First-principles data

## roaldite (tetrairon nitride)
vdW-DF2 results
unit cell dimension a: 3.882 angstrom
experiment: a = 3.788 Å (cubic, Fe4N type, 5.69% N)

## Heusler Ni2NbSn
r²SCAN+D4 results
atomic volume: 14.4 Å³ per atom
experiment: volume = 14.58 Å³/atom (diffraction)

## PbFe12O19 in P63/mmc
revPBE+D3 results
remark: D3 may have made this false
atomic volume: 10.8 Å³ per atom
experiment: volume = 10.44 Å³/atom (diffraction)

## B1 sodium fluoride
HSEsol results
C33: 111 GPa
C44: 29.2 GPa
C66: 29.2 GPa
experiment: C44 = 28.1 GPa (rocksalt)

## sodium triborate in P21/c, no. 14
rev-vdW-DF2 results
unit cell dimension a: 8.909 angstrom
lattice parameter b: 11.130 angstrom
lattice constant c: 12.131 angstrom
interaxial angle β: 90.00 deg

## Er-211 (Er211)
BLYP results
electronic dielectric constant: 6.21

## magnesium aluminate spinel in Fd-3m, no. 227
DFT (r2SCAN) results
electronic dielectric constant: 2.90
experiment: electronic permittivity = 2.77 (300 K, infrared reflectance)

## orthorhombic gadolinium orthoferrite
PBE+U results
spin moment per Gd atom: 6.79 μ_B
spin moment per Fe atom: 3.83 μ_B

## Rb(H2SeO3)(HSeO3) in P212121, no. 19
vdW-DF3-opt2 results
atomic volume: 13.4 Å³ per atom
experiment: volume = 13.74 Å³/atom (diffraction)

## copper(I) thiocyanate in Pbca, no. 61
r²SCAN0 results
calculated Eg^dir: 4.66 eV
experiment: CuSCN (rhombohedral beta-CuSCN, R3m): smallest direct gap = 3.84 eV (film, UV-vis absorption)

## tetragonal γ-lithium aluminate
optB88-vdW results
unit cell dimension a: 5.192 angstrom
lattice constant c: 6.275 angstrom
experiment: a = 5.169, c = 6.268 Å (γ, tetragonal)

## cubic perovskite calcium titanate
PBE0 results
ΔEf: -3.24 eV per atom
experiment: CaTiO3 (Pnma): formation enthalpy = -1660.6 kJ/mol (298 K)

## hexagonal Laves phase YOs2
rev-vdW-DF2 results
spin moment per Os atom: 0.00 μ_B

## marcasite-type iron diselenide in Pnnm, no. 58
PBE+U results
spin moment per Fe atom: 3.43 μ_B

## arsenic triiodide in R-3, no. 148
optB88-vdW results
remark: it relaxed far from the starting structure
unit cell dimension a: 7.179 angstrom
lattice constant c: 20.275 angstrom
experiment: a = 7.19, c = 21.36 Å (trigonal, D0_5 type)

## rock-salt potassium bromide in Fm-3m, no. 225
DFT (LDA) results
longitudinal velocity of sound: 3.30 km/s
shear sound velocity: 1.78 km/s
TD: 175 K
experiment: longitudinal speed of sound = 3.075 km/s (isotropic speed), transverse speed of sound = 1.685 km/s (NaCl structure, polycrystal, derived from elastic constants and density, VRH average), Debye temperature = 174 K (cubic)

## spinel cadmium chromite in Fd-3m, no. 227
HSEsol results
remark: the highest of several
wavenumber of the LO mode at the zone centre: 710 cm⁻¹

## α-zinc molybdate
HSE06+D3 results
remark: D3 may have made this false
ΔEf: -1.79 eV per atom
experiment: formation enthalpy = -1139.7 kJ/mol

## Ba5(BO3)3F in Pnma, no. 62
HSE06+D3 results
calculated Eg^dir: 5.85 eV
experiment: optical gap = 5.3 eV (orthorhombic, Sr5(BO3)3F type, single crystal, 300 K, optical absorption)

## xenotime-type scandium phosphate
DFT (LDA) results
remark: the highest polar mode's
zone-centre transverse optical phonon frequency: 1077 cm⁻¹

## CeSn3 in Pm-3m, no. 221
DFT (PBE) results
B0: 59 GPa
experiment: bulk modulus = 54 GPa

## tetragonal spinel manganese(II,III) oxide
r²SCAN+D3 results
remark: D3 may have made this false
atomic volume: 11.0 Å³ per atom
experiment: volume = 11.21 Å³/atom (diffraction)

## ilmenite iron(II) titanate in R-3, no. 148
MS2 results
polycrystalline shear modulus G: 97.9 GPa
polycrystalline elastic modulus E: 257 GPa
Poisson coefficient ν in the isotropic approximation: 0.314
C11: 381 GPa
C12: 204 GPa
C13: 164 GPa

## apatite calcium fluoride phosphate
r²SCAN+D3 results
unit cell dimension a: 9.316 angstrom
lattice constant c: 6.848 angstrom
experiment: a = 9.37, c = 6.883 Å (apatite)